DFT results

compound  symmetry  case  observed  functional  remark  result
K2S3  Cmc21  (100) surface, 10.8 Å film  -  HSE06  -  electron affinity 2.72 eV
IrRhZnSn  F-43m, No. 216  (110) face, 4.4 Å film  -  MACE-MPA-0 (machine-learned potential)  -  surface energy 1.24 J/m2
Zr6Ti12O  R-3m  (0001) surface, 9.6 Å film  -  HSE06  doubtful: it includes the strain energy of another functional's geometry  surface energy 2.20 J/m2
hexagonal close-packed Ti  -  Ga_{Ti}, 1 in 36  -  optPBE-vdW  -  density of states within about 0.4 eV of the Fermi level 1.303 states/eV per atom
LaPO4  P21/c, No. 14  Vac_{O}⁰ (site 3 of 4), 24-atom cell  undoped LaPO4 (P21/c): band gap = 8.7 eV  LDA  -  calculated widest gap near the Fermi level 3.118 eV; calculated gap between filled and empty levels 3.118 eV
Cd6ZnS2Se5  R3m, No. 160  In_{Cd} (site 1 of 6), 1 in 24  -  r²SCAN  -  substitution energy 0.86 eV
L10 FePt  -  -  ordered moment = 2.8 μB (for Fe, by neutron diffraction, on a bulk sample)  PBEsol  -  density of states within about 0.4 eV of the Fermi level 0.782 states/eV per atom; spin polarisation near the Fermi level -28.96 %; largest spin moment on one atom 2.925 μB
IrPtNi2Al4  Cm, No. 8  Pd_{Ni} (next to 8 Al, 4 Ir, 1 Ni and 1 Pt), 1 in 8  -  r2SCAN+rVV10  -  substitution energy -0.37 eV